Experimentally, bulk KI (rocksalt, Fm-3m) has a band gap of 6.3 eV (80 K, direct, Γ15(3/2)-Γ1 interband threshold, optical absorption). PBE+SOC predicts that a (1 1 0) slab of B2 potassium iodide (12.3 Å film) has a calculated Eg of 3.07 eV.
DFT (PBE) gives Y2Ni2SiTe (R3m) an average electron effective mass of 0.57 mₑ.
PBE+D3(BJ) predicts that Cl substituting for S (site 2 of 3) in NbWS3Te (P3m1) (1 in 12) has a substitution energy of -0.48 eV.
rev-vdW-DF2 gives a freestanding sheet of PbBrI (R3m, No. 160) (3 layers) (remark: doubtful) an electron affinity of 4.05 eV.
DFT-LDA gives L12 AuCu3 a N(E) within ~0.2 eV of EF of 0.279 states/eV per atom.
DFT (PBEsol) predicts that the (11-20) surface of CSi2 (P3m1) (9.6 Å film) has a specific surface energy of 1.40 J m-2.
DFT (PBEsol) predicts that a neutral S vacancy (next to 1 Cd and 3 Zn) in CdZnS2 (P3m1) (32-atom cell, from the pure elements) has an E_form of 3.33 eV.
DFT (PBE) predicts that GeCSi6 (P-42m, No. 111) (remark: doubtful: it includes the strain energy of another functional's geometry) has an enthalpy of mixing ΔH_mix from the P-4m2 end members GeSi3 and CSi3 of 61.03 meV per atom.
DFT (PBEsol) predicts that a P-for-Sn substitution in SnGe4Si (P3m1, No. 156) (1 in 4) has a cell length a of 4.064 Å, a lattice parameter c of 9.934 Å, a doped-site bond distance d_avg, averaged over the 4 nearest neighbours of 2.420 Å and a volume change per atom of -2.337 %.
DFT (PBEsol) predicts that Ag substituting for Pd in ThPd4Al8 (C2/m) (1 in 8) has a substitution energy of 1.63 eV.
PET-MAD-S 1.6 (machine-learned potential) gives a (11-20) slab of ordered ZnS0.5Se0.5 (R3m, No. 160) (5.9 Å film) a specific surface energy of 0.51 J m-2.
DFT (PBEsol) gives a (1 1 1) slab of cesium hexabromoselenate(IV) (Cs2SeBr6) (Fm-3m, No. 225) (18.5 Å film) an electron affinity of 4.27 eV.
DFT-LDA gives Y4HfZrSi2O14 (Cm, No. 8) an atomic volume of 14.0 Å³/atom.
DFT (PBE) predicts that a (0 1 0) slab of TiRuO4 (Cmmm, No. 65) (13.3 Å film) has a workfunction of 5.88 eV.
rev-vdW-DF2 gives the (100) surface of Sc3In2N5 (C2/m) (9.3 Å film) an electron affinity of 3.91 eV.
DFT-LDA gives a sheet of ScNbS2Se2 (C2/m) (2 layers) a N(E) within ~0.2 eV of EF of 0.189 states/eV per atom.
DFT-LDA gives a (1 0 0) slab of Si3Ge2Sn (Imm2, No. 44) (6.0 Å film, hydrogen-capped) an electron affinity of 3.53 eV.
PBE+D3(BJ) predicts that neutral antisite Se on the W sublattice (next to 6 Se) in ordered WS0.5Se1.5 (P3m1, No. 156) (24-atom cell, from the pure elements) has an E_form of 5.04 eV.
When CuS2 (P21) is measured, the volume is 15.50 Å³/atom (293 K, diffraction). DFT (PBE) gives copper disulphide (CuS2) (Pnnm, No. 58) an atomic volume of 16.8 Å³/atom.
DFT (PBEsol) predicts that NaLiO (F-43m, No. 216) (remark: doubtful: the cell and its end members may not have kept one structure) has an enthalpy of mixing ΔH_mix from the Fm-3m end members Na2O and Li2O of 139.4 meV per atom.
RPBE gives an Al-for-Ni substitution in PdNi (R-3m, No. 166) (25% Al) a total magnetic moment per cell of 2.007 μB and a maximum local spin moment of 0.595 μB.
DFT (PBE) gives a (1 0 0) slab of RbO (Immm, No. 71) (10.4 Å film) a specific surface energy of 0.41 J m-2.
In experiments on bulk NbS2 (2H, P63/mmc), the band gap is 0 eV (a metal, no gap). r²SCAN+D3(BJ) gives a freestanding sheet of 2H-niobium(IV) sulfide (P6_3/mmc, No. 194) (1 layer) a calculated Eg of 0.00 eV.
rev-vdW-DF2 gives a freestanding sheet of Fe2AsCl (P4mm, No. 99) (2 layers) (remark: doubtful) a workfunction of 5.35 eV.